Y3ZrC2H4 in P-3m1; PBEsol, at 300 K with vibrations; atomic volume at 300 K with phonon contributions (PBEsol) 12.78 Å³ per atom
CaB2C2 in I4/mcm; PBEsol, at 300 K with vibrations; atomic volume at 300 K with phonon contributions (PBEsol) 10.48 Å³ per atom
niobium tin carbide MAX phase in P63/mmc; PBEsol, at 300 K with vibrations; atomic volume at 300 K with phonon contributions (PBEsol) 15.68 Å³ per atom
SnNb4HfC4 in R-3m; PBEsol, at 300 K with vibrations; atomic volume at 300 K with phonon contributions (PBEsol) 13.22 Å³ per atom
anti-CdI2-type tantalum hemicarbide; PBEsol, at 300 K with vibrations; atomic volume at 300 K with phonon contributions (PBEsol) 13.69 Å³ per atom; vs experiment: volume = 13.77 Å³/atom (293 K, diffraction)
SrCaHg6 in P-6m2; PBEsol, at 300 K with vibrations; atomic volume at 300 K with phonon contributions (PBEsol) 25.39 Å³ per atom
Heusler InCu2Dy; PBEsol, at 300 K with vibrations; atomic volume at 300 K with phonon contributions (PBEsol) 17.59 Å³ per atom; vs experiment: volume = 17.91 Å³/atom (diffraction)
Pd2CaAs2 in I4/mmm; PBEsol, at 300 K with vibrations; atomic volume at 300 K with phonon contributions (PBEsol) 18.85 Å³ per atom
MgSc2S4 in Fd-3m; PBEsol, at 300 K with vibrations; atomic volume at 300 K with phonon contributions (PBEsol) 21.35 Å³ per atom; vs experiment: volume = 21.43 Å³/atom (diffraction)
TlTm in Pm-3m; PBEsol, at 300 K with vibrations; atomic volume at 300 K with phonon contributions (PBEsol) 25.57 Å³ per atom; vs experiment: volume = 28.05 Å³/atom (diffraction)
InSm3C in Pm-3m; PBEsol, at 300 K with vibrations; atomic volume at 300 K with phonon contributions (PBEsol) 24.96 Å³ per atom
Nd3GdB4O12 in Pm; PBEsol, at 300 K with vibrations; atomic volume at 300 K with phonon contributions (PBEsol) 11.57 Å³ per atom